DFT results

With DFT (PBEsol), we obtain for BiPTa2O4S4 (Cm, no. 8) a volume of 18.9 Å³/atom.
With GFN1-xTB (tight binding), we obtain for rock salt VN (Fm-3m, no. 225) a volume of 8.3 Å³/atom. Experiment gives it a volume of 8.79 Å³/atom (diffraction).
With DFT (PBE), we obtain for LiPbI3 (Pm-3m, no. 221) a volume of 51.1 Å³/atom.
Calculations on Ta2O5 (C2/m, no. 12) with DFT (PBE) yield a volume of 18.4 Å³/atom. In experiments on Ta2O5 (Pmmm), the volume is 12.73 Å³/atom (diffraction).
With PET-OMat-S+D3(BJ) (machine-learned potential), we obtain for Mo2Se3Te (P3m1, no. 156) (ε_biax = +1.5% in the (0001) plane) a volume of 21.3 Å³/atom.
Calculations on YAlN2 (R-3m, no. 166) with DFT (PBE) yield a volume of 11.6 Å³/atom.
Calculations on SnSiC2 (P6_3mc, no. 186) (ε_biax = -1.6% in the (0001) plane) with DFT (PBE) yield a volume of 13.0 Å³/atom.
With DFT (PBEsol), we obtain for ZrTi3V2N6 (Pmm2, no. 25) (ε_biax = +1.6% in the (001) plane) a volume of 9.7 Å³/atom.
Calculations on cubic perovskite PbSnO3 with PBE+U yield a volume of 14.1 Å³/atom. Experimentally, PbSnO3 (Fd-3m) has a volume of 15.39 Å³/atom (diffraction).
Calculations on Sr2NbZrO6 (P4/mmm, no. 123) with SevenNet-0 (machine-learned potential) yield a volume of 14.3 Å³/atom.
With DFT (PBEsol), we obtain for Cd4Hg2SeS5 (P3m1, no. 156) (ε_biax = +4.5% in the (11-20) plane) a volume of 26.6 Å³/atom.
With rVV10, we obtain for SnBiSbTe4 (R3m, no. 160) a volume of 34.8 Å³/atom.
With DFT (PBEsol), we obtain for ZnAlGaSe4 (I-4, no. 82) a volume of 23.5 Å³/atom.
With DFT (PBE), we obtain for Cr2NBr (P3m1, no. 156) (remark: doubtful) a volume of 14.5 Å³/atom.
Calculations on AgCu3O2 (Cmce, no. 64) (ε_biax = -2% in the (001) plane) with DFT-LDA yield a volume of 13.2 Å³/atom.
With DFT (PBEsol), we obtain for Ba2Zr6BCl17 (I4/m, no. 87) a volume of 24.8 Å³/atom. When Ba2Zr6BCl17 (I4/m) is measured, the volume is 25.01 Å³/atom (diffraction).